With PBE, we obtain for BaIn4 (100) (I4/mmm) (7.4 Å thick) an E_vac − E_F of 3.9 eV.
Experiment gives TaSe2 (P63/mmc) a work function of 5.5 eV (film, 4 layers, in-situ ultraviolet photoemission). Calculations on a two-dimensional crystal of tantalum(IV) selenide (TaSe2) (P6_3/mmc) (5L) with PBE yield an E_vac − E_F of 5.5 eV.
Calculations on CoGe6NiRu (11-20) (P3m1) (8.1 Å thick) with PBE yield an E_vac − E_F of 4.6 eV.
With LDA, we obtain for NbPS (001) (Immm) (12.0 Å thick) an E_vac − E_F of 5.4 eV.